Simulation summary

1. wurtzite AlN (P63mc), N on Al's site, charge -3, spin 1/2, about C1 symmetry, nucleus: Al with 4 N at 1.81 to 1.90 Å, 2.33 Å from the atom with the most spin: PBEsol on HSE06 geometries aluminum-27 nuclear quadrupole coupling eQV_zz/h -7.21 MHz, site spin magnetisation (Voronoi-cell integration) 0.009 electrons
2. the gas-phase dissociation BiOCl → BiCl + O: r2SCAN-D4//ωB97X-D3(BJ) (remark: not checked against measurements) bond dissociation energy at 0 K 3.49 eV
3. magnesium-doped HfO2, antipolar orthorhombic phase (Pbca), 6.25% of cation sites doped, 3.12% of oxygen sites vacant as compensation, stress-free, Hf30Mg2O62 SQS supercell, one configuration: DFT (PBEsol) (remark: not checked against measurements) E − E_Pca2_1 -9.8 meV per formula unit
4. Si vacancy close to the SiO2/strained Si0.75Ge0.25(001) interface (in-plane lattice constant of Si), 8.9 Å into the Si0.75Ge0.25 from interface 2, at a site bonded to 1 Ge + 3 Si, Fermi level at the VBM of Si0.75Ge0.25, against Si: HISS (remark: one site in one model; a nearby site is lower; a lower state of another sort isn't counted; not converged with the cell's size; not checked against measurements) formation energy of the -1 charge state 5.04 eV, formation energy of the -2 charge state 5.95 eV
5. F in place of one Rh atom 2.2 Å below the stepped Rh(211) surface: r2SCAN+rVV10 on rescaled rev-vdW-DF2 geometries (remark: the same calculation in rev-vdW-DF2 missed its lab check on pure metals; the slab may have a lower magnetic state) E_sub (F from HF(g) − ½H2(g), Rh to Rh(s)) 3.18 eV, ΔE_seg (this site minus the equivalent site at 4.5 Å depth) -0.36 eV
6. monoclinic (P21/c) ZrO2 with Gd on 12.5% of the cation sites, Ge on 6.25% of the cation sites and compensating vacancies on 3.12% of the O sites, stress-free, one quasi-random Zr26Gd4Ge2O62 cell: DFT-LDA (remark: not checked against measurements) shortest pseudocubic lattice parameter 5.117 Å, pseudocubic lattice parameter bpc, with apc ≤ bpc ≤ cpc 5.153 Å, longest edge of the pseudocubic cell 5.317 Å
7. an extra Cu atom in amorphous Si3N4, charge +1, Fermi level at mid-gap, mean over cells' lowest sites: r2SCAN+rVV10 on r2SCAN geometries (remark: not checked against measurements; a learned potential made the glass; the guest binds to a flaw of the glass in some cells) dissolution energy relative to bulk Cu 1.06 eV, incorporation energy relative to an isolated Cu atom -3.07 eV
8. bare W(110) slab, reaction Mo(CO)6 → Mo(CO)5* + CO* at a full inhibitor layer of aniline (bound by aniline → C6H6N* + ½ H2; 2.0 per nm²), supercell area of 1.48 nm²: r2SCAN+rVV10 (remark: not checked against measurements; other bonds change too) E(adsorbed products) − E(separated reactants) -4.59 eV
9. zircon-type HfSiO4, nitrogen–hydrogen defect pair (N_{O}–H_{i}), charge state +1, total spin 1/2, approximate point group C1: PBEsol on HSE06 geometries (remark: this charge is never the stable one) sum of H atomic spin populations 0.03 electrons, sum of Hf atomic spin populations 0.01 electrons, sum of N atomic spin populations 0.61 electrons, sum of O atomic spin populations 0.35 electrons, sum of Si atomic spin populations 0.00 electrons
10. Re2P (Pnma, orthorhombic), b is the shortest and c the longest lattice vector: r2SCAN meta-GGA unit-cell parameter a 5.528 Å, cell length b 2.945 Å, lattice parameter c 10.056 Å [observed: a = 5.54, b = 2.939, c = 10.04 Å (diffraction, on the paper's own axes)]
11. amorphous Si3N4 film surface with NH2 and NH site densities of 4.3 and 4.3 nm⁻², respectively, reaction N-H* + HfCp(OMe)3 → N-Hf(OMe)3* + CpH (HfCp(OMe)3 = (cyclopentadienyl)trimethoxohafnium), surface cell area 1.16 nm², p = 10 Pa: transition-state theory on rev-vdW-DF2//r2SCAN+rVV10 (remark: this method missed its lab check on sticking probabilities; its edge-sharing tetrahedra may be unusually reactive; one patch of a glass that a learned potential made; the slab has a lower form; with estimated vibrations) base-10 logarithm of the per-site net rate in s⁻¹ at 150 °C, assuming no competing reactions -6.9, base-10 logarithm of the per-site net rate in s⁻¹ at 250 °C, assuming no competing reactions -6.6, base-10 logarithm of the per-site net rate in s⁻¹ at 350 °C, assuming no competing reactions -6.4, base-10 logarithm of the per-site net rate in s⁻¹ at 450 °C, assuming no competing reactions -6.3
12. Cu2O (Pn-3m, cubic), hydrogen–hydrogen defect pair (H_{i}–H_{i}), charge 0, C1 symmetry, local vibrational mode: the highest of 6 found about its light atoms, mainly a stretch of O-H: r2SCAN meta-GGA (remark: the structure may be metastable in r2SCAN; the defect has a further local mode, which wasn't calculated) harmonic frequency ω 3372 cm^-1, harmonic frequency with both H atoms of the defect replaced by D 2455 cm^-1, ω_harm (¹⁶O→¹⁸O, one O at 0.98 Å from defect H) 3361 cm^-1
13. neutral K atom interacting with a neutral Se atom in vacuum, energies in the center-of-mass system, classical scattering by the repulsive branch of the lowest state identified: scalar-relativistic CCSD(T) (remark: not checked against measurements) MTCS at 100 eV 4.04 Å², MTCS at 300 eV 2.37 Å², MTCS at 1000 eV 1.14 Å²
14. NF3 adsorbed on the clean Mo(110) surface, coverage 0.89 per nm², reacted: split into N (on Mo) and 3 × F (on Mo), 3 F-N bonds opened: rev-vdW-DF2 (remark: the same calculation in r2SCAN+rVV10 missed its lab check; other products may be lower) reaction energy for chemisorption from the gas, with reaction at the surface (negative = exothermic) -11.91 eV
15. amorphous InGaZnO4 of low density (5.53 g/cm³), O atom (bonded to 1 In, 1 Ga and 2 Zn at 1.84 to 2.23 Å), defect-free, quenched sample 4: HSE06 on r2SCAN geometries (remark: such values missed their lab check; a learned potential made the glass) ¹⁷O NMR quadrupolar coupling parameter C_Q -3.16 MHz
16. Rh vacancy on Si-terminated B20 RhSi(110), unreconstructed, termination with the lowest surface energy: r2SCAN + transition-state theory with r2SCAN vibrations (remark: this method missed its lab check on pure metals' adatoms; a lower path may exist) log10[Dd (cm²/s)] along [001] at T = 300 °C -20.9, log10(δD_s / cm³ s⁻¹) at 100 °C along [001], stoichiometric crystal -49.0, log10(δD_s / cm³ s⁻¹) at 300 °C along [001], stoichiometric crystal -35.1, log10(δD_s / cm³ s⁻¹) at 400 °C along [001], stoichiometric crystal -31.3